{"compound": "Sn2GeSeS2", "space_group": "#8", "method": "PBEsol", "highest zone-center phonon frequency of the computed cell [cm-1]": 233.5}
{"compound": "Cs3OI", "space_group": "Pm-3m", "system": "on the lattice of Rb3OI", "method": "r2SCAN", "remark": "doubtful", "calculated electronic band gap [eV]": 0.88}
{"compound": "W4Mo", "space_group": "Fmmm", "method": "PET-OMAD-S (machine-learned potential)", "minimum optical phonon frequency ω_min at the Γ point (imaginary modes negative) [cm-1]": 73.15}
{"compound": "ordered Si0.5Ge0.5O2", "space_group": "#1", "method": "r2SCAN+D3(BJ)-ATM", "calculated electronic band gap [eV]": 5.36}
{"compound": "Sc2AuGa3", "space_group": "#156", "method": "r2SCAN", "minimum optical phonon frequency ω_min at the Γ point (imaginary modes negative) [cm-1]": 96.88}
{"compound": "Au3GaBi2", "space_group": "I4/mmm", "system": "on the lattice of Au3SnBi2", "method": "r2SCAN+SOC", "calculated electronic band gap [eV]": 0.00}
{"compound": "K2CuF2Br2", "space_group": "C2/m", "method": "HSE06", "remark": "without LO-TO splitting", "highest optical phonon frequency at Γ [cm-1]": 528}
{"compound": "AgGeSeS2", "space_group": "#12", "system": "+3% biaxial strain in the (001) plane, other dimensions held", "method": "rVV10", "D(E) averaged from about 0.2 eV below to about 0.2 eV above E_F [states/eV per atom]": 0.603, "energy difference ΔE with respect to the unstrained lattice [meV atom⁻¹]": 9.722, "⟨σ_∥⟩ (tension positive) [GPa]": 2.020}
{"compound": "lithium oxide (Li2O)", "space_group": "#62", "system": "-2.4% biaxial strain in the (001) plane", "method": "r2SCAN", "remark": "without LO-TO splitting", "highest optical phonon frequency at Γ [cm-1]": 703, "lab value": "unstrained Li2O (antifluorite, Fm-3m): highest zone-centre phonon 520 cm⁻¹ (powder, Raman spectroscopy)"}
{"compound": "ordered Ga0.2Al0.8P", "space_group": "#82", "method": "r2SCAN", "mean electronic dielectric constant ε_∞": 7.702, "polarization-averaged long-wavelength refractive index": 2.775}
{"compound": "Ge2N2O", "space_group": "#36", "system": "+3% uniaxial strain along [010]", "method": "HSE06", "calculated electronic band gap [eV]": 4.39}
{"compound": "SrCaO2", "space_group": "R-3m", "method": "PBEsol", "formation energy from the elements [eV atom⁻¹]": -2.90}
{"compound": "HfPb2GeO8", "space_group": "Immm", "method": "PBEsol", "calculated electronic band gap [eV]": 0.27}
{"compound": "HfAg2", "space_group": "#191", "method": "N12", "bulk modulus [GPa]": 120}
{"compound": "Sr3BAsO3", "space_group": "#194", "method": "PBEsol", "arithmetic mean of the Voigt and Reuss shear moduli [GPa]": 39.58, "modulus of elasticity (Hill average) [GPa]": 96.92, "elastic stiffness constant C11 [GPa]": 138.8, "elastic stiffness constant C12 [GPa]": 36.79, "elastic stiffness constant C13 [GPa]": 28.56}
{"compound": "Bi2ScAlO6", "space_group": "#146", "method": "PBEsol", "birefringence Δn (n_e − n_o)": -0.072}